Formula & Space group & System & Functional & Remark & Result & experiment \\
\hline
ordered Ga0.75Al0.25As & Pmm2, orthorhombic & +2% uniaxial deformation along [100] & DFT (PBEsol) & - & lattice constant a 4.090 Å; lattice constant b 8.021 Å; unit-cell edge length c 5.603 Å; ρ 4.840 g/cm3; mean nearest-neighbour distance 2.454 Å; minimum first-shell coordination distance d_min of As 2.451 Å & - \\
strontium hafnate & R3m, rhombohedral & - & hybrid DFT (HSE06) & - & calculated lowest direct bandgap 5.725 eV & SrHfO3 (Pnma): band gap = 6.1 eV (film, spectroscopic ellipsometry) \\
GaAl2B2N5 & Cm & +2% uniaxial strain along [001], other dimensions held & DFT (PBEsol) & - & strain energy 4.510 meV/atom; uniaxial tensile stress (negative in compression) 8.595 GPa & - \\
Sn3GeSi2N8 & Imm2, orthorhombic & -1.6% (010) biaxial strain & DFT (PBEsol) & - & average volume per atom 10.7 A^3/atom & - \\
CuNi4FeS8 & F-43m, cubic & - & MACE-MPA-0 (machine-learned potential) & - & formation energy from the elements -0.33 eV per atom & - \\
zinc telluride & - & +0.75% (001) biaxial strain & GW (G₀W₀@PBE) & - & calculated lowest direct bandgap 1.869 eV & unstrained ZnTe (F-43m): band gap = 2.39 eV (2 K) \\
LiCuO & I4/mmm, tetragonal & - & DFT (PBE) & - & E − E(Cmme) -129.5 meV/atom & - \\
Al3InN4 & P-43m & - & PET-OMat-S (machine-learned potential) & without LO-TO splitting & ω_max(Γ) 676 1/cm & - \\
cubic CsPbF3 & Pm-3m & - & DFT (PBEsol) & - & formation energy from the elements -2.49 eV per atom & - \\
maslovite (PtBiTe) & - & -0.5% (001) biaxial strain & DFT (PBE) & - & average volume per atom 25.7 A^3/atom & - \\
FeB2 & Pnma & +2% biaxial strain in the (010) plane, other dimensions held & PET-OMat-S+D3(BJ) (machine-learned potential) & without LO-TO splitting & ω_max(Γ) 935 1/cm & - \\
rutile titanium dioxide & P42/mnm, tetragonal & - & Buckingham (force field) & - & modulus of rigidity (Hill average) 116.5 GPa; polycrystalline Young's modulus (Hill) 300.3 GPa; E − E(C2/m) -154.3 meV/atom; isotropic Poisson ratio (VRH) 0.289 & shear modulus = 111.6 GPa (Hill average of measured elastic constants), Young's modulus = 282 GPa (rutile, polycrystal, 298 K), Poisson's ratio = 0.28 (296 K, purity 99.6%, sample density 4.01 g/cm3) \\
YScAlN3 & P3m1, trigonal & - & LDA (VWN) & doubtful: the gap is so narrow that the bands may be inverted & hole effective mass (harmonic mean over directions) 0.424 mₑ & - \\
cubic perovskite lead titanate & - & - & GW (G₀W₀@PBE) & - & calculated band gap 3.03 eV & - \\
w-boron nitride & - & +3% uniaxial deformation along [11-20] & HSE06@PBE & - & calculated lowest direct bandgap 9.534 eV & BN (hexagonal (layered), P63/mmc): smallest direct gap = 6.42 eV (film, 300 K, photocurrent excitation spectroscopy) \\
TaGe & F-43m, cubic & - & LAK & - & electronic density of states near the Fermi level (within about 0.2 eV) 0.682 states/eV per atom; mean Fermi velocity ⟨vF⟩ 4.303 10⁵ m/s & - \\
BiSbS3 & - & ultrathin sheet & HSEsol & - & calculated band gap 1.24 eV & - \\
Ir3Pb2Se2 & R-3m, rhombohedral & - & DFT (r2SCAN) & - & formation energy from the elements -0.09 eV per atom & - \\
Ruddlesden-Popper strontium orthostannate & I4/mmm, tetragonal & +0.75% (001) biaxial strain & PET-MAD-S 1.6 (machine-learned potential) & - & average volume per atom 15.0 A^3/atom & - \\
BaSrHfSnO6 & F-43m, cubic & - & DFT (r2SCAN) & - & calculated band gap 4.88 eV & - \\
Nb & Im-3m & - & MACE-MPA-0 (machine-learned potential) & - & average volume per atom 18.2 A^3/atom & volume = 18.07 Å³/atom (diffraction) \\
B2NAs & C2/m, monoclinic & -3% (001) biaxial strain & DFT (LDA) & - & electronic density of states near the Fermi level (within about 0.2 eV) 0.111 states/eV per atom & - \\
Pb2HfTiO6 & R3m, rhombohedral & - & DFT (PBEsol) & - & average volume per atom 13.2 A^3/atom & - \\
ordered Mg0.5Zn0.5O & Pmc21, orthorhombic & - & HSE06@PBE & - & calculated lowest direct bandgap 3.869 eV & Mg0.5Zn0.5O (alloy, P63mc): band gap = 4.5 eV (film) \\